Computed values

DFT-PBEsol run on MnZn3Te4 (No. 111), -0.8% biaxial strain in the (110) plane finished: magnetic moment per atom = 0.0 μB per atom
DFT-HSE06 run on Ti2Co (No. 139), at 2 GPa finished: volume per atom = 15 Å³/atom; vs measured: Ti2Co (Fd-3m) at ambient pressure: volume = 12.70 Å³/atom (diffraction)
DFT-r2SCAN run on Zr2Fe2Ga (No. 12) finished: DOS within ~0.4 eV of E_F = 0.737 states/eV per atom, maximum phonon frequency at Γ (simulation cell) = 325.9 1/cm
PET-OMAD-S (machine-learned potential) run on Ir2Ag5 (No. 12) finished: min. optical phonon freq. at Γ (imag. as negative) = 81.84 1/cm
DFT-PBEsol run on TiRuRhIn (No. 216) (remark: doubtful) finished: bulk resistivity at room temperature = 18 micro-ohm cm
PBEsol+SOC run on FeMn4 (No. 87), on the lattice of FeNi4 finished: DOS within ~0.2 eV of E_F = 1.621 states/eV per atom, largest on-site spin moment = 0.018 μ_B
PET-MAD-S 1.6 (machine-learned potential) run on HfZr4Cu (No. 123) finished: stiffness matrix element C44 = 59.36 GPa, Hill-averaged Poisson ratio = 0.323, isotropic aggregate V_P = 4.074 km/s, polycrystalline transverse sound velocity = 2.083 km/s, θ_D from elastic constants = 251.2 K
DFT-HSE06 run on ordered Sn0.5Ge0.5 (No. 187), -3% uniaxial strain along [0001], other dimensions held finished: DOS within ~0.2 eV of E_F = 0.020 states/eV per atom
DFT (LDA) run on ordered CuScS0.5Te1.5 (No. 5), +1.5% biaxial strain in the (100) plane finished: ΔE vs. the undeformed cell = 2.912 meV per atom, average in-plane stress (tensile positive) = 1.453 GPa
DFT-r2SCAN run on PtZn3 (Pmm2) finished: electron-phonon coupling strength λ = 0.437, mean free path l_e of conduction electrons at 300 K = 11.32 nm
DFT-PBEsol run on SrMg2In2 (I4/mmm) finished: volume per atom = 28 Å³/atom
DFT (LDA) run on wurtzite-derived Zn3MoN4 (remark: doubtful: it includes the strain energy of another functional's geometry) finished: formation enthalpy = -0.5 eV/atom
DFT-HSE06 run on ordered Ta0.5Nb0.5N (No. 51) finished: volume per atom = 10 Å³/atom
DFT-PBEsol run on Hf3ON (No. 160), on the lattice of Hf3CN finished: DOS within ~0.2 eV of E_F = 0.386 states/eV per atom, isotropically averaged Drude plasma energy = 4.774 eV, ω_p (basal plane) = 3.874 eV, Drude plasma frequency for light polarized along c = 6.192 eV, ρ × λ (directional average) = 13.23 10⁻¹⁶ Ω m², ρ_0λ within the basal plane = 19.20 10⁻¹⁶ Ω m²
DFT-PBEsol run on ordered Rb0.5K0.5BrF (No. 63), +3% biaxial strain in the (100) plane finished: volume per atom = 26 Å³/atom
MACE-MPA-0 (machine-learned potential) run on ordered In0.5Al0.5Sb0.25As0.75 (No. 115), +1.5% uniaxial strain along [001] (remark: without LO-TO splitting) finished: highest phonon wavenumber at q = 0 (without LO–TO splitting) = 319 1/cm
PET-OMat-S (machine-learned potential) run on C15 NbCr2 (No. 227), -0.8% uniaxial strain along [001] finished: ΔE vs. the undeformed cell = 0.491 meV per atom, tension-positive uniaxial stress = -1.346 GPa
B1WC run on PbLa2SnO6 (No. 146) finished: calculated bandgap energy = 3.8 eV
SevenNet-l3i5 (machine-learned potential) run on Sr3Ti2SnO9 (No. 164) finished: stiffness matrix element C44 = 95.16 GPa, Hill-averaged Poisson ratio = 0.255, isotropic aggregate V_P = 7.230 km/s, polycrystalline transverse sound velocity = 4.147 km/s, θ_D from elastic constants = 586.3 K
PET-OMat-S (machine-learned potential) run on Ti3IrCo2 (P4/mmm) finished: formation enthalpy = -0.5 eV/atom
PET-OMat-S (machine-learned potential) run on ordered Hg0.75Zn0.25Se0.25Te0.75 (No. 8) finished: formation enthalpy = -0.2 eV/atom
DFT-HSE06 run on MoPd4 (I4/m) finished: DOS within ~0.2 eV of E_F = 0.636 states/eV per atom, G_VRH = 81.36 GPa, VRH Young's modulus = 217.3 GPa, stiffness matrix element C11 = 306.4 GPa, stiffness matrix element C12 = 153.7 GPa, stiffness matrix element C13 = 191.6 GPa
mBEEF run on WCo5 (P-62m), on the lattice of CuCo5 finished: magnetic moment per atom = 0.9 μB per atom
r2SCAN+D3(BJ) run on rocksalt SrSe (No. 225), -1.2% biaxial strain in the (001) plane finished: ΔE vs. the undeformed cell = 4.246 meV per atom, average in-plane stress (tensile positive) = -1.605 GPa